{"compound": "rhombohedral Al2 Ga1 In1 N4", "space_group": "#166", "method": "LDA", "calculated smallest direct gap [eV]": 2.334}
{"compound": "tetragonal Ge1 O4 Zn2", "space_group": "#121", "method": "rigid-ion Morse (force field)", "remark": "doubtful: it relaxed to a cell whose proportions differ from the given one's by over 8%", "volume [Å³/atom]": 13.1, "observed": "Ge1 O4 Zn2 (R-3): volume = 13.41 Å³/atom (diffraction)"}
{"compound": "trigonal Mg1 Se4 Te2 Zn5", "space_group": "#157", "method": "r²SCAN", "volume [Å³/atom]": 25.3}
{"compound": "triclinic Al1 B2 Ga1 In2 Sb6", "space_group": "#1", "method": "r²SCAN", "remark": "without LO-TO splitting", "highest zone-center phonon [cm-1]": 542}
{"compound": "cubic Ca1 Ga1 Zn1 Zr1", "space_group": "#216", "method": "MACE-MPA-0 (machine-learned potential)", "bulk modulus [GPa]": 61}
{"compound": "TiTe3", "space_group": "P21/m", "method": "LDA", "volume [Å³/atom]": 25.3}
{"compound": "monoclinic Mg3 S2 Se1", "space_group": "#9", "method": "HSE06+BSE", "refractive index at 589 nm with excitons": 2.253}
{"compound": "monoclinic C1 K2 N4 Na2 Si1", "space_group": "#8", "method": "r²SCAN+D4", "remark": "doubtful", "hole mass (harmonic mean over directions) [m_e]": 3.960}
{"compound": "tetragonal Mg5 Ti3", "space_group": "#139", "method": "r²SCAN", "formation energy [eV/atom]": 0.22}
{"compound": "monoclinic Cd2 Hg2 S2 Se1 Te1", "space_group": "#6", "method": "r²SCAN", "volume [Å³/atom]": 28.8}
{"compound": "hexagonal B1 Fe6 Ge1 Si1", "space_group": "#174", "method": "HSE", "formation energy [eV/atom]": -0.10}
{"compound": "monoclinic Au2 Cd1 Ge1 S2 Se2", "space_group": "#5", "method": "r²SCAN", "remark": "without LO-TO splitting", "highest zone-center phonon [cm-1]": 364}
{"compound": "L12 CrNi₃", "system": "ε_[001] = -1%, uniaxial", "method": "MEAM (force field)", "remark": "without LO-TO splitting", "highest zone-center phonon [cm-1]": 280}
{"compound": "ReAg8", "space_group": "I4/mmm", "method": "r²SCAN+rVV10", "density of states within about 0.2 eV of the Fermi level [states/eV per atom]": 0.439, "spin polarisation near the Fermi level [%]": -42.58, "largest spin moment on one atom [μB]": 2.546}
{"compound": "monoclinic Ag1 Br1 F4 Na4", "space_group": "#8", "method": "HSE", "calculated band gap [eV]": 4.10}
{"compound": "TiCuB", "space_group": "Cmcm", "system": "-2.25% biaxial strain in the (001) plane", "method": "LDA", "volume [Å³/atom]": 10.0}
{"compound": "rhombohedral Ge2 Pb3 S2 Se3", "space_group": "#160", "method": "HSE", "calculated band gap [eV]": 0.83}
{"compound": "monoclinic F1 O2 Pb1 Sb1", "space_group": "#11", "method": "GGA-PBEsol", "density [g/cm³]": 6.978, "mean distance to the nearest neighbour [Å]": 2.146, "lattice constant a [Å]": 5.972, "lattice constant b [Å]": 4.168, "β of the conventional cell [°]": 90.24, "mean distance from the Sb site to its 4 nearest neighbours [Å]": 2.101}
{"compound": "orthorhombic Ag3 Al2 Au3 Ga1 Y3", "space_group": "#44", "method": "r²SCAN", "volume [Å³/atom]": 19.6}
{"compound": "trigonal C1 Hf1 Zr1", "space_group": "#156", "method": "GGA-PBEsol", "bulk modulus [GPa]": 132}
{"compound": "GaB2P3", "space_group": "P3m1", "system": "at 8 GPa", "method": "SevenNet-0 (machine-learned potential)", "volume [Å³/atom]": 13.3}
{"compound": "tetragonal In1 Ir1 O4", "space_group": "#109", "method": "GGA-PBEsol", "formation energy [eV/atom]": -1.07}
{"compound": "triclinic Hg6 S2 Se1 Te3", "space_group": "#1", "method": "r²SCAN+rVV10", "calculated band gap [eV]": 0.00}
{"compound": "2H-SnS2", "space_group": "P-3m1", "method": "evGW0@r²SCAN", "calculated band gap [eV]": 2.60, "observed": "band gap = 2.28 eV (single crystal, p-type, halogen-free vapor transport, 5% excess sulfur)"}
{"compound": "tetragonal Ag1 La1 Te1", "space_group": "#129", "method": "r²SCAN", "density of states within about 0.2 eV of the Fermi level [states/eV per atom]": 0.226}
{"compound": "trigonal Al2 Co3 Ga1", "space_group": "#164", "method": "LDA", "remark": "doubtful: it includes the strain energy of another functional's geometry", "energy of mixing from CoAl and CoGa in the Pm-3m structure [meV/atom]": -2.697}
{"compound": "L10 VIr", "method": "GGA-PBEsol", "volume [Å³/atom]": 13.5, "observed": "volume = 13.79 Å³/atom (diffraction)"}
{"compound": "antifluorite Li₂Te", "system": "biaxially strained by -0.5% in the (001) plane", "method": "r²SCAN+D3(BJ)", "calculated band gap [eV]": 2.87}
{"compound": "orthorhombic N1 Zr4", "space_group": "#65", "method": "HISS", "lowest optical phonon at the zone centre (negative if imaginary) [cm⁻¹]": 59.00}
{"compound": "Sc3PdGa2", "space_group": "P4/mmm", "method": "optB88-vdW", "density of states within about 0.2 eV of the Fermi level [states/eV per atom]": 0.483}
{"compound": "orthorhombic Nb5 Pb1", "space_group": "#65", "method": "r²SCAN", "lowest optical phonon at the zone centre (negative if imaginary) [cm⁻¹]": 84.42}
{"compound": "rhombohedral Al4 As2 P1 Sb1", "space_group": "#160", "system": "at 6 gigapascals", "method": "r²SCAN", "lattice constant a [Å]": 3.966, "lattice constant c [Å]": 39.04, "density [g/cm³]": 3.846, "mean distance to the nearest neighbour [Å]": 2.396, "shortest distance from As to its first shell of neighbours [Å]": 2.397, "longest distance from As to its first shell of neighbours [Å]": 2.419}